1. CrLiO₂ (C2/m, monoclinic): RPBE hole effective mass (harmonic mean over directions) 2.330 mₑ, maximum local spin moment 2.526 μ_B; vs expt.: CrLiO2 (R-3m): ordered moment = 2.68 μB (for Cr, give or take 0.13)
2. KAgCl2 (P-3m1): DFT-PBE hole effective mass (harmonic mean over directions) 1.537 mₑ
3. SnZrO₄ (C2, monoclinic), fixed GeSnO₄ cell: mBJ (remark: doubtful) hole effective mass (harmonic mean over directions) 4.103 mₑ
4. WHfO₅ (I4mm, tetragonal): DFT-PBEsol (remark: doubtful) hole effective mass (harmonic mean over directions) 1.562 mₑ
5. Ti₂YKO₆ (P4/mmm, tetragonal): DFT-PBE hole effective mass (harmonic mean over directions) 1.433 mₑ
6. ordered Al₀.₅Ga₀.₅N (P3m1, trigonal), under uniaxial strain of -1.5% in the [11̄00] direction: DFT (LDA) hole effective mass (harmonic mean over directions) 0.589 mₑ, strain-induced change in total energy 2.389 meV per atom, uniaxial stress σ (positive in tension) -4.751 GPa
7. half-Heusler PtScSb: revPBE hole effective mass (harmonic mean over directions) 0.244 mₑ
8. Cd₂SeSO₈ (Amm2, orthorhombic): PBE+U hole effective mass (harmonic mean over directions) 1.587 mₑ
9. ordered MgS₀.₆Se₀.₄ (R3m, rhombohedral): r2SCAN+rVV10 hole effective mass (harmonic mean over directions) 0.763 mₑ
10. Y2InGaO6 (R3), at 16 GPa: DFT-PBEsol (remark: doubtful) hole effective mass (harmonic mean over directions) 2.254 mₑ
11. β-Sn₃N₄: DFT-r2SCAN (remark: doubtful) hole effective mass (harmonic mean over directions) 2.738 mₑ
12. SnPTe₃ (P2₁/c, monoclinic): DFT-PBE hole effective mass (harmonic mean over directions) 1.213 mₑ
13. LiNa₂ClBr₂ (P3m1, trigonal): DFT-PBEsol hole effective mass (harmonic mean over directions) 1.004 mₑ
14. GeSc₂SeTe₃ (Imm2, orthorhombic): DFT-r2SCAN hole effective mass (harmonic mean over directions) 0.283 mₑ
15. CdPb3STe3 (Pmm2): r2SCAN+rVV10 hole effective mass (harmonic mean over directions) 0.529 mₑ
16. GaAl₄InN₆ (P3m1, trigonal), (101̄0) biaxial strain, ε = +2%: DFT (LDA) hole effective mass (harmonic mean over directions) 0.740 mₑ, strain-induced change in total energy 10.31 meV per atom, mean in-plane stress σ∥ (positive = tensile) 7.413 GPa